Crystal	Symmetry	Case	Method	Remark	Result	experiment
CrF2	P2_1/c	uniaxial strain ∥ [100]: +2.25%	PBEsol	-	maximum local spin moment 3.459 μB; strain energy 0.550 meV atom⁻¹; uniaxial stress (tension positive) 0.814 GPa	unstrained CrF2 (distorted rutile, P21/c): ordered moment = 4 μB (for Cr)
V2CaBaO7	Immm	-	PBE+U	-	maximum local spin moment 0.000 μB	-
ilmenite-type MnSnO3	R-3	-	PBEsol	not the ground state	maximum local spin moment 4.436 μB	-
Cr4SiSb2	I4/mcm	-	PBE	-	maximum local spin moment 1.410 μB	-
MnPS3	-	2D sheet, lattice fixed to that of MnPSe3	PBE	-	maximum local spin moment 4.316 μB	-
Ni2Pt3Fe	Pmmm	-	WC	-	maximum local spin moment 3.091 μB	-
FeLaO3	R3m	-	r²SCAN	-	maximum local spin moment 3.917 μB	FeLaO3 (orthorhombic perovskite, Pnma): ordered moment = 4.6 μB (for Fe)
La3V5SiO14	P1	-	PBE+U	-	maximum local spin moment 1.920 μB	-
NiBr2	R-3m	biaxially strained by +0.8% in the (0001) plane	r²SCAN+rVV10	-	maximum local spin moment 1.509 μB; strain energy 0.956 meV atom⁻¹; mean in-plane normal stress in the tension-positive convention 0.873 GPa	unstrained NiBr2 (CdCl2 type, R-3m): ordered moment = 2 μB (for Ni)
Ti2CoZnCa6O12	R32	-	PBE	-	maximum local spin moment 2.449 μB	-
Mn4Co3SrO12	Im-3	-	PBE+U	-	maximum local spin moment 3.770 μB	-
VCaLiF6	P-31c	lattice fixed to that of LiCaInF6	LDA+U	-	maximum local spin moment 1.822 μB	-
GaMo4Te8	F-43m	biaxially strained by +1% in the (001) plane	PBE	-	maximum local spin moment 0.193 μB; strain energy 1.619 meV atom⁻¹; mean in-plane normal stress in the tension-positive convention 1.109 GPa	-
FeTa4Te4Se4	F-43m	-	LDA	not the ground state	maximum local spin moment 3.255 μB	-
Zn8Pd3Co2	I-43m	-	PBE	-	maximum local spin moment 0.630 μB	-
CdCo2O3	P21/m	-	r²SCAN	-	maximum local spin moment 2.550 μB	-